Calculated properties

Compound & Symmetry & Case & Functional & Remark & Result & expt. \\
\hline
ordered FeIr₂Ga₀.₅Al₀.₅ & P4/mmm & iridium-site silver (Ag_Ir), 1 in 16 & DFT-PBEsol & - & cell length a 4.235 Å; cell parameter along the c axis 5.994 Å; ⟨d_NN⟩ (dopant site, 8-fold coordination) 2.619 Å; ΔV/V (per-atom volumes) 0.543 % & - \\
La6AgIn5 & Cmmm & - & DFT-r2SCAN & - & cell length a 5.570 Å; unit-cell parameter b 16.72 Å; cell parameter along the c axis 7.904 Å; mass per unit volume 6.835 g/cm3; average nearest-neighbor distance 3.381 Å; minimum distance between any two atoms 3.365 Å & - \\
Ta4ZnGaC2 & P-6m2 & Sn substituting for Ga, 1 in 4 & DFT-r2SCAN & - & cell length a 3.118 Å; cell parameter along the c axis 13.67 Å; ⟨d_NN⟩ (dopant site, 12-fold coordination) 2.993 Å; ΔV/V (per-atom volumes) 1.244 % & - \\
LaIrSiP & P4/nmm & iridium-site cobalt (Co_Ir), 1 in 8 & DFT-r2SCAN & - & cell length a 4.135 Å; cell parameter along the c axis 9.301 Å; ⟨d_NN⟩ (dopant site, 4-fold coordination) 2.324 Å; ΔV/V (per-atom volumes) -0.722 % & - \\
SrY₂O₄ & Cmcm & - & DFT-r2SCAN & - & cell length a 3.366 Å; unit-cell parameter b 11.16 Å; cell parameter along the c axis 11.10 Å; mass per unit volume 5.249 g/cm3; average nearest-neighbor distance 2.279 Å; average nearest-neighbor distance around Sr (CN = 6) 2.600 Å & SrY2O4 (Pnma): density = 5.28 g/cm³ (ceramic, 298 K, bulk density of sintered sample, 98.8% dense) \\
hexagonal WSi2 & P6222 & Cu substituting for Si, 1 in 18 & DFT-r2SCAN & - & cell length a 4.623 Å; cell parameter along the c axis 6.504 Å; ⟨d_NN⟩ (dopant site, 10-fold coordination) 2.599 Å; ΔV/V (per-atom volumes) 0.220 % & - \\
HfZrVS6 & R3 & - & r²SCAN+D3(BJ) & - & cell length a 6.133 Å; cell parameter along the c axis 17.30 Å; mass per unit volume 4.536 g/cm3; average nearest-neighbor distance 2.441 Å; average layer spacing d_avg 5.765 Å & - \\
GdRu₃B₂ & P6/mmm & boron-site nitrogen (N_B), 1 in 12 & DFT-PBEsol & - & cell length a 5.475 Å; cell parameter along the c axis 2.972 Å; ⟨d_NN⟩ (dopant site, 6-fold coordination) 2.105 Å; ΔV/V (per-atom volumes) -0.387 % & - \\
RuSn₂ & I4/mcm & - & DFT-PBEsol & - & cell length a 6.355 Å; cell parameter along the c axis 5.715 Å & a = 6.389, c = 5.693 Å (diffraction) \\
HfMo₂N₃ & P6₃22 & - & DFT-r2SCAN & - & cell length a 5.055 Å; cell parameter along the c axis 5.738 Å; mass per unit volume 10.79 g/cm3; average nearest-neighbor distance 2.208 Å; minimum distance between any two atoms 2.202 Å & - \\
EuAg₄In₈ & C2/m & silver-site gold (Au_Ag), 1 in 8 & DFT-PBEsol & - & cell length a 11.46 Å; unit-cell parameter b 9.923 Å; cell parameter along the c axis 5.796 Å; ⟨d_NN⟩ (dopant site, 10-fold coordination) 2.952 Å; ΔV/V (per-atom volumes) 0.034 % & - \\
SnS & P4/nmm & - & DFT-PBEsol & - & cell length a 4.060 Å; cell parameter along the c axis 5.745 Å; mass per unit volume 5.289 g/cm3; average nearest-neighbor distance 2.813 Å; minimum distance between any two atoms 2.813 Å & SnS (Pnma): density = 5.08 g/cm³ (288 to 298 K) \\
ReCl₂Br₂ & Immm & chlorine-site sulfur (S_Cl), 1 in 12 & r²SCAN+D3(BJ) & - & cell length a 6.682 Å; unit-cell parameter b 7.998 Å; cell parameter along the c axis 9.289 Å; mean dopant–nearest-neighbour distance 2.118 Å; ΔV/V (per-atom volumes) -0.321 % & - \\
Ir & C2/m & - & DFT-r2SCAN & - & cell length a 4.711 Å; unit-cell parameter b 2.720 Å; cell parameter along the c axis 6.851 Å & - \\
Ag₄SnSb & P4/mmm & - & DFT-PBEsol & - & cell length a 3.700 Å; cell parameter along the c axis 8.557 Å; mass per unit volume 9.526 g/cm3; average nearest-neighbor distance 2.836 Å; minimum distance between any two atoms 2.828 Å & - \\
Zr₃Ni₂Si₄ & C2/m & zirconium-site hafnium (Hf_Zr) (13-fold site), 1 in 9 & DFT-r2SCAN & - & cell length a 9.675 Å; unit-cell parameter b 3.918 Å; cell parameter along the c axis 7.656 Å; ⟨d_NN⟩ (dopant site, 13-fold coordination) 2.854 Å; ΔV/V (per-atom volumes) -0.357 % & - \\
Ba₂CuPoO₆ & Fm-3m & polonium-site tellurium (Te_Po), 1 in 4 & DFT-r2SCAN & - & cell length a 8.230 Å; ⟨d_NN⟩ (dopant site, 6-fold coordination) 1.940 Å; ΔV/V (per-atom volumes) -1.083 % & - \\
CaRh₂GaSi & P4/nmm & - & DFT-r2SCAN & - & cell length a 4.136 Å; cell parameter along the c axis 10.00 Å & - \\
CuZn₈ & I4/mmm & zinc-site gallium (Ga_Zn) (next to 2 Cu and 10 Zn), 1 in 24 & DFT-r2SCAN & - & cell length a 8.113 Å; cell parameter along the c axis 3.794 Å; ⟨d_NN⟩ (dopant site, 12-fold coordination) 2.709 Å; ΔV/V (per-atom volumes) 0.842 % & - \\
AuAg₅In₂ & Pbam & silver-site lithium (Li_Ag) (site 3 of 3), 1 in 20 & DFT-r2SCAN & - & cell length a 5.945 Å; unit-cell parameter b 11.97 Å; cell parameter along the c axis 4.111 Å; ⟨d_NN⟩ (dopant site, 12-fold coordination) 2.934 Å; ΔV/V (per-atom volumes) -0.403 % & - \\
MgCd3Sn2O6 & Pm & - & r²SCAN+D3(BJ) & doubtful & cell length a 6.576 Å & - \\
GaAl₆P₄As₃ & Imm2 & phosphorus-site germanium (Ge_P) (site 2 of 2), 1 in 8 & DFT-r2SCAN & - & cell length a 3.955 Å; unit-cell parameter b 27.74 Å; cell parameter along the c axis 5.551 Å; ⟨d_NN⟩ (dopant site, 4-fold coordination) 2.449 Å; ΔV/V (per-atom volumes) 1.170 % & - \\
CsCl-type CoSi & Pm-3m & cobalt-site tungsten (W_Co), 3.7% W & DFT-r2SCAN & - & cell length a 2.776 Å; ⟨d_NN⟩ (dopant site, 8-fold coordination) 2.472 Å; ΔV/V (per-atom volumes) 1.410 % & - \\
SrAc₂S₂H₄ & I4/mmm & - & DFT-HSE06 & - & cell length a 4.187 Å; cell parameter along the c axis 19.50 Å; mass per unit volume 5.925 g/cm3; average nearest-neighbor distance 2.660 Å; minimum distance between any two atoms 2.519 Å & - \\
inverse perovskite Ca₃TlN & - & - & DFT-r2SCAN & - & cell length a 4.915 Å & - \\
ZrPtPdIn & F-43m & - & DFT-r2SCAN & - & cell length a 6.592 Å & - \\
Hf₅TiN₆ & R32 & hafnium-site zirconium (Zr_Hf) (site 1 of 2), 1 in 20 & DFT-r2SCAN & - & cell length a 5.393 Å; cell parameter along the c axis 16.18 Å; ⟨d_NN⟩ (dopant site, 6-fold coordination) 2.274 Å; ΔV/V (per-atom volumes) 0.162 % & - \\
Ga₃Al₃N₅Sb & P3m1 & nitrogen-site oxygen (O_N) (site 1 of 5), 20% O & r²SCAN+rVV10 & - & cell length a 3.168 Å; cell parameter along the c axis 17.84 Å; ⟨d_NN⟩ (dopant site, 4-fold coordination) 2.004 Å; ΔV/V (per-atom volumes) -3.886 % & - \\
PrNi₂Ge₂ & I4/mmm & praseodymium-site lanthanum (La_Pr), 1 in 5 & DFT-PBEsol & - & cell length a 4.110 Å; cell parameter along the c axis 9.651 Å; ⟨d_NN⟩ (dopant site, 18-fold coordination) 3.223 Å; ΔV/V (per-atom volumes) 0.921 % & - \\
GdNbO4 & C2/c & C substituting for O (3-fold site), 1 in 16 & DFT-PBEsol & doubtful: a label or description may not fit the structure that was computed & cell length a 7.778 Å; cell parameter along the c axis 5.409 Å; mean dopant–nearest-neighbour distance 2.058 Å & - \\
Ba₂Ag₂CoO₂Se₂ & I4/mmm & - & DFT-r2SCAN & - & cell length a 4.177 Å; cell parameter along the c axis 20.80 Å; mass per unit volume 6.768 g/cm3; average nearest-neighbor distance 2.538 Å; average nearest-neighbor distance around Co (CN = 4) 2.088 Å & a = 4.223, c = 20.036 Å (298 K, diffraction) \\
ScIBr & P2₁/m & bromine-site sulfur (S_Br), 1 in 8 & r²SCAN+D3(BJ) & - & cell length a 6.725 Å; unit-cell parameter b 3.892 Å; cell parameter along the c axis 6.841 Å; ⟨d_NN⟩ (dopant site, 3-fold coordination) 2.479 Å; ΔV/V (per-atom volumes) -0.126 % & - \\